CaHgI₂ (space group R3̄m, No. 166), (112̄0) surface, 11.0 Å film by HSE06 -> computed electronic band gap 3.90 eV
Ca2Ag5Zn2 (space group P4/mmm), Cd substituting for Zn, 1 in 8 by GAM (remark: doubtful: it includes the strain energy of another functional's geometry) -> substitution energy E$_{sub}$ 0.07 eV
Ba3Sr3Mg3Zn2HgN3 (space group Pmmm) by PBEsol -> formation energy per atom -0.38 eV/atom
rhombohedral YSc$_2$Pd$_4$Zn(11$\bar{2}$0) (space group R$\bar{3}$m, rhombohedral), 4.6 Å thick film by r2SCAN+SOC -> WF 3.43 eV
tetragonal Cd$_4$HgSe$_5$ (space group I$\bar{4}$m2, tetragonal) by PBEsol (remark: doubtful: the gap is so narrow that the bands may be crossed or inverted) -> computed minimum vertical band gap 0.142 eV
orthorhombic Ti$_2$NbCo$_2$Al$_3$ (space group Pmm2, orthorhombic), point defect $\mathrm{N_{i}}^{×}$, 32-atom supercell by r²SCAN (remark: doubtful) -> maximum change in position of a host atom 0.122 Å
Cs₂RuCl₂Br₄ (space group I4/mmm, No. 139), neutral ruthenium monovacancy, 36-atom cell by mTASK -> N(E) within ~0.4 eV of E$_F$ 0.310 states/eV per atom, electron spin polarization in an energy window around E$_F$ -64.50 %, net μ$_{spin}$ per cell 6 Bohr magnetons, largest local magnetic moment (spin contribution) 1.651 Bohr magnetons
hexagonal YCoGa (space group P$\bar{6}$2m, hexagonal) by PBEsol -> bulk modulus 110 GPa
Ag7Al (space group Fm-3m), neutral Al vacancy, 32-atom cell by r2SCAN+rVV10 -> N(E) within ~0.4 eV of E$_F$ 0.255 states/eV per atom
rhombohedral Ba$_3$Pd$_2$Ag$_7$ (space group R$\bar{3}$m, rhombohedral) by PET-MAD-S 1.6 (machine-learned potential) -> shear modulus (VRH average) 19.19 GPa, modulus of elasticity (Hill average) 51.89 GPa, Hill-averaged Poisson ratio 0.352, isotropic aggregate V$_P$ 3.184 km s⁻¹, polycrystalline transverse sound velocity 1.521 km s⁻¹, elastic-constant Debye temperature T$_D$ 179.0 K
orthorhombic CrCo$_2$(010) (space group Cmcm, orthorhombic), 12.8 Å thick film by WC (remark: doubtful) -> N(E) within ~0.2 eV of E$_F$ 1.218 states/eV per atom, electron spin polarization in an energy window around E$_F$ -11.39 %, largest local magnetic moment (spin contribution) 1.113 Bohr magnetons
rhombohedral NaLuO$_2$(10$\bar{1}$0) (space group R$\bar{3}$m, rhombohedral), 5.7 Å thick film by r2SCAN+rVV10 -> surface energy 2.36 J/m2
trigonal Sn$_5$S$_4$Se$_6$ (space group P3m1, trigonal), point defect $\mathrm{Sb_{Sn}}$ (site 4 of 5), 1-in-15 replacement by rVV10 -> substitution energy E$_{sub}$ 0.72 eV
ScAuAg (space group P4/mmm), (110) surface, 9.9 Å film by SevenNet-0 (machine-learned potential) -> surface energy 0.90 J/m2
trigonal CoPdCuSn (space group P3m1, trigonal) by MACE-MPA-0 (machine-learned potential) -> cell volume per atom 16.9 Å3/atom
tetragonal LaRuCoB$_2$ (space group I$\bar{4}$m2, tetragonal) by r²SCAN -> unit cell dimension a 3.791 Å, unit-cell parameter c 10.15 Å
Y3RuGa3Ge2 (space group P-62m), (10-10) surface, 17.9 Å film by PBEsol -> N(E) within ~0.2 eV of E$_F$ 0.486 states/eV per atom
orthorhombic VB (vanadium monoboride) (space group Pnma, orthorhombic), (001) slab, 6.4 Å thick film by HSE06 -> N(E) within ~0.2 eV of E$_F$ 0.435 states/eV per atom
D03 Cu$_3$Al, point defect $\mathrm{Hg_{Al}}$, 1-in-8 replacement by r2SCAN+SOC -> N(E) within ~0.4 eV of E$_F$ 0.261 states/eV per atom
2H-tin disulfide (space group P$\bar{3}$m1, trigonal), point defect $\mathrm{As_{Sn}}$, 1-in-9 replacement by rVV10 -> substitution energy E$_{sub}$ 1.59 eV
BaPb$_3$, (0001) film, ~14 Å thick by HSE06 -> WF 3.13 eV
orthorhombic MnAu$_5$Zn$_2$ (space group Pbam, orthorhombic), point defect $\mathrm{Mn_{Zn}}^{×}$, 32-atom cell, chemical potentials of the pure elements by PET-OMat-S (machine-learned potential) -> formation enthalpy 0.33 eV
MgAl2 (space group Fddd) by r²SCAN -> N(E) within ~0.4 eV of E$_F$ 0.398 states/eV per atom
rhombohedral Sc$_2$Pd$_3$Sn$_2$(11$\bar{2}$0) (space group R3m, rhombohedral), 4.5 Å thick film by HSE06 -> WF 3.79 eV
tetragonal BaAlSiF(101) (space group P4/nmm, tetragonal), 11.5 Å thick film by r²SCAN -> E$_{vac}$ − E$_{CBM}$ 3.75 eV
tetragonal Mn$_3$Al$_4$ (space group I4/mmm, tetragonal) by PBEsol -> unit cell dimension a 2.934 Å, unit-cell parameter c 20.22 Å
Y2AgSn (space group P4/mmm), neutral Sn vacancy, 32-atom cell, from the pure elements by rMS-RPBEl (remark: doubtful: it includes the strain energy of another functional's geometry) -> formation enthalpy 2.25 eV
monoclinic Tl$_2$Hg$_3$Se$_4$ (space group C2/c, monoclinic), point defect $\mathrm{Hg_{Tl}}^{×}$, 36-atom supercell by PBEsol -> computed max. energy gap near E$_F$ 0.515 eV, computed electronic gap between occupied and empty levels 0.000 eV; vs experiment: undoped Tl2Hg3Se4 (C2/c): optical gap 1.57 eV (at an unstated temperature)
Ca3La2 (space group R-3m), neutral La-on-Ca antisite (next to 12 Ca), 35-atom cell by HSE06 -> N(E) within ~0.4 eV of E$_F$ 1.049 states/eV per atom
PdAu3In2 (space group C2/m), (100) surface, 5.9 Å film by LDA (remark: doubtful: the k-mesh, or the interpolation on it, may be too coarse) -> WF 4.53 eV
HfCr3Ge2 (space group P63/mmc) by PBEsol (remark: doubtful) -> N(E) within ~0.4 eV of E$_F$ 0.656 states/eV per atom, electron spin polarization in an energy window around E$_F$ -54.57 %, largest local magnetic moment (spin contribution) 1.492 Bohr magnetons
monoclinic Pd$_2$Au$_2$AgCu$_2$ (space group C2/m, monoclinic), point defect $\mathrm{Va_{Pd}}^{×}$, 28-atom supercell by r²SCAN -> average nearest-neighbor outward relaxation at the defect site -0.030 Å, maximum change in position of a host atom 0.090 Å